First-principles data

| Formula | Symmetry | Case | observed | Method | Computed minimum vertical band gap [eV] |
|---|---|---|---|---|---|
| Si3GeSn2 | I-4m2 | - | - | GGA-PBEsol | 0.209 |
| CdHgAsI | No. 160 | (112̄0) face, 8.9 Å thin film | - | vdW-DF-cx | 1.389 |
| Ge₅Si | No. 156 | (112̄0) face, d_slab = 4.0 Å, hydrogen termination | - | LDA | 2.174 |
| GaAlO₃ | No. 148 | - | GaAlO3 (alloy, R-3c): band gap 6.45 eV (film, XPS energy-loss onset) | HSE06@PBE | 5.955 |
| KAlF4 | I-4m2 | (100) surface, 11.0 Å film | - | GGA-PBE | 6.175 |
| chalcopyrite AgAlSe2 | I-42d | (110) surface, 10.7 Å film | bulk AgAlSe2 (chalcopyrite, I-42d): band gap 2.55 eV | GGA-PBEsol | 1.658 |
| InAlSb2 | R3m | (11-20) surface, 4.5 Å film | - | HSE06@PBE | 1.901 |
| alpha-cristobalite silica | No. 96 | (100) face, 12.6 Å thin film | bulk SiO2 (P42/mnm): optical gap 8.75 eV (single crystal, 290 K, optical absorption threshold) | PBE+D3(BJ) | 2.499 |
| In2GaP2As | Imm2 | (010) surface, 12.2 Å film | - | HSE06@PBE | 1.687 |
| zinc blende cadmium selenide | No. 216 | (110) face, 6.6 Å thin film | bulk CdSe (zincblende, F-43m): band gap 1.7 eV (300 K) | GLLB-SC | 2.699 |
| GaAl4Sb5 | Imm2 | (100) surface, 8.7 Å film | Al0.8Ga0.2Sb (alloy, F-43m): band gap 1.49 eV (300 K, cast ingot, p-type 8.6e17 to 2.8e18 cm-3, optical) | r²SCAN | 1.010 |
| BiSbTe₃ | No. 160 | sheet, thickness of 2 layers | - | PBE0@PBE | 1.179 |
| GaB₂As₃ | No. 44 | (100) face, 3.6 Å thin film | - | PBE+D3 | 1.510 |
| BP | P63/mmc | sheet, 2 layers | BP (F-43m): smallest direct gap 4.25 eV (film, photo- and electroreflectance) | HSE | 0.843 |
| 1T-hafnium disulfide | No. 164 | sheet, thickness of 5 layers | - | HSE | 2.717 |
| GaP (gallium phosphide) | No. 166 | (0001) face, 6.4 Å thin film | bulk GaP (phase not stated): smallest direct gap 2.84 eV (77 K, approximate, direct absorption edge, electroabsorption) | PBE+D3 | 1.735 |
| alpha-SnS | Pnma | sheet, 1 layer | bulk SnS (orthorhombic puckered-layer (Pmcn), Pnma): smallest direct gap 1.28 eV (300 K, polarized reflection/transmission) | HSE | 2.251 |
| body-centered tetragonal zinc oxide | - | - | ZnO (wurtzite, P63mc): band gap 3.37 eV (bulk) | HSE06@PBE | 2.589 |
| InI (indium(I) iodide) | No. 63 | (010) face, 12.4 Å thin film | - | HSE06@PBE | 2.253 |
| LaYO₃ (lanthanum yttrium oxide) | No. 11 | (010) face, 7.6 Å thin film | - | PBE0@PBE | 5.239 |
| SiSn | No. 51 | (100) face, d_slab = 8.3 Å, hydrogen termination | - | LDA | 1.036 |
| Ga₄AlP₅ | No. 160 | - | - | LDA | 1.740 |
| AlB₃N₂P₂ | No. 8 | sheet, thickness of 2 layers | - | PBEsol+D3 | 2.056 |
| InGaAsSb | R3m | (11-20) surface, 4.4 Å film | - | GGA-PBE | 1.478 |
| MgZn₄O₅ | No. 139 | (110) face, 6.4 Å thin film | Zn0.8Mg0.2O (alloy, Fm-3m): smallest direct gap 4.73 eV (film, abstract says band gap) | B3LYP | 3.661 |
| LiBiO₃ (lithium bismuthate) | No. 167 | (112̄0) face, 10.8 Å thin film | bulk LiBiO3 (Pccn): optical gap 1.63 eV (diffuse reflectance) | HSE06@PBE | 1.246 |
| ilmenite-type lithium niobate | - | (0001) face, 4.7 Å thin film | bulk LiNbO3 (R3c): smallest direct gap 3.9 eV (single crystal, 298 K, direct transition) | GGA-PBE | 4.080 |
| Sn₃Ge₅S₃Se₅ | No. 6 | sheet, thickness of 2 layers | - | HSE06@PBE | 1.183 |
| MgTaNbO6 | P-421m | - | - | HSE06@PBE | 4.362 |
| Sr₂OS | No. 166 | (112̄0) face, 4.0 Å thin film | - | HSE06@PBE | 3.306 |
| baddeleyite titanium dioxide | - | (010) face, 7.3 Å thin film | bulk TiO2 (anatase, I41/amd): smallest direct gap 3.5 eV | GGA-PBEsol | 1.891 |
| m-hafnia | - | (010) face, 10.3 Å thin film | bulk HfO2 (monoclinic, P21/c): smallest direct gap 5.61 eV (powder, 300 K, diffuse reflectance) | GGA-PBEsol | 1.893 |